Computed values

Ba3S2Se (No. 187) was studied in r2SCAN, where its calculated largest Eg near the Fermi energy equals 2.477 eV and its calculated E_gap (HOMO-LUMO) equals 2.477 eV.
A neutral C vacancy in CaC2 (I4/mmm) (48-atom cell) was studied in PBEsol (remark: doubtful: the moment doesn't fit the electron count, so bands are partly filled on this k-mesh), where its calculated largest Eg near the Fermi energy equals 1.025 eV and its calculated E_gap (HOMO-LUMO) equals 0.000 eV.
Within PBEsol, Bi substituting for S in KLuS2 (C2/m) (under -1.5% of biaxial strain in the (10-10) plane, 1 in 18) is found to have a calculated largest Eg near the Fermi energy of 0.892 eV and a calculated E_gap (HOMO-LUMO) of 0.000 eV. Experiment gives KLuS2 (R-3m) an optical gap of 4.03 eV (at room temperature, by photoluminescence excitation, on Eu-doped single-crystalline platelets).
C at the Ge position in Ge2Si5 (No. 74) (doped with 25% carbon) was studied in HSE06, where its calculated largest Eg near the Fermi energy equals 0.580 eV and its calculated E_gap (HOMO-LUMO) equals 0.580 eV.
Within r2SCAN, Ge at the Si position (site 6 of 7) in SnSi5 (No. 42) (1 of 30 replaced) is found to have a calculated largest Eg near the Fermi energy of 0.335 eV.
Within PBEsol, neutral Sn on the Si site in SnSi2C3 (No. 119) (30-atom simulation cell) is found to have a calculated largest Eg near the Fermi energy of 1.151 eV and a calculated E_gap (HOMO-LUMO) of 1.151 eV.
Within PBE, neutral O in an interstitial position in silicon (Si) (32-atom simulation cell) is found to have a calculated largest Eg near the Fermi energy of 0.547 eV and a calculated E_gap (HOMO-LUMO) of 0.547 eV. Experimentally, undoped Si (diamond cubic, Fd-3m) has a band gap of 1.12 eV (300 K, absorptance spectroscopy with Tauc analysis).
ZrPCl (No. 156) (ε_biaxial = +2.4%, strain plane (0001)) was studied in HSE03, where its calculated largest Eg near the Fermi energy equals 2.378 eV and its calculated E_gap (HOMO-LUMO) equals 2.378 eV.